{"formula": "perovskite RbMnF3", "experiment": "electronic permittivity = 2.09 (single crystal, infrared reflectivity at room temperature)", "xc": "PBEsol+U", "remark": "on the crystal relaxed again in that, with a U of 3.9 eV on Mn", "electronic permittivity": 2.45}
{"formula": "rock-salt ZrC", "sg": "Fm-3m", "experiment": "bulk modulus = 223 GPa (cubic, polycrystal, 293 K)", "xc": "r²SCAN0", "bulk modulus [GPa]": 242}
{"formula": "YbP", "sg": "Fm-3m, #225", "experiment": "ordered moment = 0.79 μB (for Yb)", "xc": "B3LYP", "spin moment of Yb [μB]": 0.92}
{"formula": "vacancy-ordered double perovskite Rb2SnBr6", "sg": "Fm-3m, #225", "xc": "r²SCAN+D4", "volume [Å³ per atom]": 33.8}
{"formula": "C15 LaPt2", "sg": "Fd-3m", "experiment": "a = 7.755 Å (diffraction)", "xc": "rev-vdW-DF2", "lattice constant a [Å]": 7.811}
{"formula": "Ti2AlC MAX phase", "experiment": "bulk modulus = 139.6 GPa (polycrystal, 298 K, resonant ultrasound spectroscopy)", "xc": "MS2", "bulk modulus [GPa]": 148}
{"formula": "NiAs-type NiS", "xc": "r²SCAN+D4", "theoretical least direct gap [eV]": 0.96}
{"formula": "beta-Ga2O3", "experiment": "bulk modulus = 185 GPa (β, single crystal)", "xc": "r²SCAN+D3", "bulk modulus [GPa]": 185}
{"formula": "Na2Ti2Sb2O", "sg": "I4/mmm, #139", "experiment": "a = 4.16, c = 16.558 Å (anti-K2NiF4 type, 150 K, powder neutron diffraction)", "xc": "r²SCAN+D4", "lattice constant a [Å]": 4.158, "lattice constant c [Å]": 16.421}
{"formula": "hcp Tl", "experiment": "shear modulus = 2.75 GPa (hcp), Young's modulus = 8.1 GPa (hexagonal), Poisson's ratio = 0.45 (polycrystal, 295 K), C11 = 40.8 GPa (single crystal, 300 K, ultrasonic pulse-echo), C12 = 35.4 GPa (single crystal, 300 K), C13 = 29 GPa (single crystal, 300 K, ultrasonic pulse-echo)", "xc": "RPBE", "isotropic shear modulus [GPa]": 5.06, "isotropic Young's modulus [GPa]": 14.0, "isotropic Poisson's ratio": 0.385, "elastic constant C11 [GPa]": 24.6, "elastic constant C12 [GPa]": 18.0, "elastic constant C13 [GPa]": 15.7}
{"formula": "B6P", "sg": "R-3m", "experiment": "a = 5.992, c = 11.861 Å (rhombohedral, ceramic, hexagonal setting, powder X-ray diffraction)", "xc": "r²SCAN+rVV10", "lattice constant a [Å]": 5.976, "lattice constant c [Å]": 11.814}
{"formula": "CeRu4P12", "sg": "Im-3", "xc": "DFT-PBE", "spin moment of Ce [μB]": 0.00}
{"formula": "TlPbI3", "sg": "Cmcm, #63", "experiment": "volume = 40.81 Å³/atom (diffraction)", "xc": "PBE+D3", "remark": "D3 may have made this false", "volume [Å³ per atom]": 42.3}
{"formula": "orthorhombic ZnGeN2", "sg": "Pna2_1, #33", "case": "structure relaxed at the r²SCAN level", "experiment": "band gap = 3.3 eV (approximate value)", "xc": "r²SCAN0", "theoretical least direct gap [eV]": 4.23}
{"formula": "gamma-CuBr", "experiment": "static permittivity = 8 (zincblende, 298 K)", "xc": "RPBE", "static dielectric constant": 10.7}
{"formula": "YbAgGe", "sg": "P-62m", "experiment": "C11 = 61.8 GPa (ZrNiAl type, single crystal, 4.2 K, ultrasonic phase comparison)", "xc": "RPBE", "isotropic shear modulus [GPa]": 28.2, "isotropic Young's modulus [GPa]": 72.8, "isotropic Poisson's ratio": 0.291, "elastic constant C11 [GPa]": 87.2, "elastic constant C12 [GPa]": 35.9, "elastic constant C13 [GPa]": 48.8}